Calculated properties

When ScAlB3 [Cmcm] is calculated with r²SCAN, the cell volume per atom is 9.9 A^3/atom. When the barium chromium nitride Ba8Cr3N8 [C2/m] is calculated with HSE06, the computed electronic band gap is 0.32 eV. We ran r²SCAN on MgAlO(PO4) [P21/c] and found that its second-order elastic constant C46 is 14.1 GPa. We ran r²SCAN on Heusler Co2HfAl and found that its net magnetic moment μ is 0.00 Bohr magnetons per atom. When Co2HfAl (Fm-3m) is measured, the saturation moment per atom is 0.205 μB. When the rhodium telluride Rh2Te [Pnma] is calculated with r²SCAN, the intensity reflection coefficient at 450 nm is 49 %, the intensity reflection coefficient at 550 nm is 53 %, the intensity reflection coefficient at 633 nm is 50 % and the intensity reflection coefficient at 650 nm is 50 %. When C2H12FeN10O6 [P-1] is calculated with r2SCAN+rVV10, the ε1 at 633 nm is 3.6 and the Im(ε) at 633 nm is 0.01. When Y3Mg2Ag3 intermetallic [Immm] is calculated with r²SCAN, the imaginary part of the interband dielectric function at 3 eV is 6.1 and the imaginary part of the interband dielectric function at 5 eV is 5.0. We ran r²SCAN on the silver zinc fluoride Ag3Zn2F8 [C2/m] and found that its per-atom electron population of the occupied Ag(4d) states is 9.7, its centre of gravity of the occupied Ag 4d states with respect to the top of the valence band is -2.10 eV, its per-atom electron population of the occupied Zn(3d) states is 10, its centre of gravity of the occupied Zn 3d states with respect to the top of the valence band is -4.24 eV, its per-atom electron population of the occupied F(2p) states is 5.7 and its centre of gravity of the occupied F 2p states with respect to the top of the valence band is -3.85 eV. We ran HSE06 on Co8O2(TeO6)(AsO4)2 [P21/c] and found that its maximum absolute local magnetic moment on Co (atomic-sphere integration) is 2.62 Bohr magnetons. When Fe4Pt15Cu intermetallic [P4/mmm] is calculated with r²SCAN, the 3d-projected local density of states at the Fermi level per eV per iron atom is 0.47, the 5d-projected local density of states at the Fermi level per eV per platinum atom is 0.79 and the 3d-projected local density of states at the Fermi level per eV per copper atom is 0.40. When YCo4Ga8 intermetallic [I4/mmm] is calculated with r²SCAN, the EFG Vzz (Y) is 3.41 ×10²¹ V/m², the ηQ(Y) is 0.11, the EFG Vzz (Co) is -5.46 ×10²¹ V/m², the ηQ(Co) is 0.74, the magnitude of the Co quadrupole coupling constant is 55.4 MHz and the highest Co NQR frequency is 11.2 MHz. When K2Zr(C2O4)3·2H2O [C2/c] is calculated with r2SCAN+rVV10, the shortest H–O bond length is 0.97 angstrom, the shortest C–O bond length is 1.22 angstrom, the shortest Zr–O bond length is 2.12 angstrom and the shortest K–O bond length is 2.72 angstrom. When CrPd5 intermetallic [P-62m] is calculated with r²SCAN, the net magnetic moment μ is 0.00 Bohr magnetons per atom. We ran r2SCAN shifted to the HSE06 gap on β-potassium tetrafluoroargentate(II) and found that its n(0) is 1.52, its electronic contribution to the dielectric constant is 2.31, its RI at 589 nm is 1.54, its birefringence in the long-wavelength limit is 0.122, its birefringence value (Δn) at λ = 589 nm is 0.142 and its Abbe number is 29. When CsRbAu2ZrTe4 [P2] is calculated with r2SCAN+rVV10, the computed direct gap Eg^dir is 1.62 eV and the computed SOC-corrected band gap is 1.46 eV. We ran r²SCAN on the silver mercury cadmium fluoride Ag2HgCdF8 [F222] and found that its mean Ag Bader volume is 15.0 Å³, its mean Hg Bader volume is 17.1 Å³, its mean Cd Bader volume is 13.8 Å³ and its mean F Bader volume is 12.9 Å³. We ran HSE06 on bismuth pentafluoride [C2/c] and found that its computed direct gap Eg^dir is 4.27 eV, its computed SOC-corrected band gap is 4.22 eV and its computed lowest direct bandgap including spin-orbit interaction is 4.30 eV. We ran r²SCAN on Zr3NbAl12 intermetallic [P4mm] and found that its ωp is 3.77 eV, its root-mean-square Fermi velocity is 5.80 ×10⁵ m/s, its ρλ is 23.1 ×10⁻¹⁶ Ω m², its ωp,min is 2.67 eV, its largest principal plasma frequency is 4.21 eV and its resistivity × MFP along the best axis is 18.7 ×10⁻¹⁶ Ω m². We ran r²SCAN on ScPdSb [P63mc] and found that its per-atom electron population of the occupied Sc(3d) states is 1.8, its occupied Sc 3d band center relative to the Fermi level is -2.87 eV, its per-atom electron population of the occupied Pd(4d) states is 9.3, its occupied Pd 4d band center relative to the Fermi level is -4.23 eV, its per-atom electron population of the occupied Sb(5s) states is 1.5 and its occupied Sb 5s band center relative to the Fermi level is -10.81 eV. We ran r2SCAN+rVV10 on Ba4PbAt4 [C2/m] and found that its per-atom electron population of the occupied At(6p) states is 5.7 and its centre of gravity of the occupied At 6p states with respect to the top of the valence band is -4.01 eV. We ran r²SCAN on Sc4Pt2Ga [R-3m] and found that its (ρλ)_max (worst transport axis) is 24.9 ×10⁻¹⁶ Ω m². When Bi6MgO4(AsO4)4 [P-1] is calculated with HSE06, the computed direct gap Eg^dir is 4.82 eV, the computed SOC-corrected band gap is 4.29 eV and the computed lowest direct bandgap including spin-orbit interaction is 4.38 eV. When Ti4TaNi5Sn5 intermetallic [R3m] is calculated with r²SCAN, the intensity reflection coefficient at 450 nm is 51 %, the intensity reflection coefficient at 550 nm is 54 %, the intensity reflection coefficient at 633 nm is 54 % and the intensity reflection coefficient at 650 nm is 54 %. We ran r²SCAN on Ti2N2F [I4/mmm] (remark: metallic, and in good metals electrons carry most of the heat) and found that its Wiedemann–Franz electronic thermal conductivity at 300 K is 19 W/(m K), its K/μ is 1.83, its longitudinal sound velocity is 9.25 km s⁻¹, its shear sound velocity is 5.20 km s⁻¹, its vm is 5.79 km s⁻¹, its Debye temperature is 787 K and its κ_min is 2.3 W/(m K).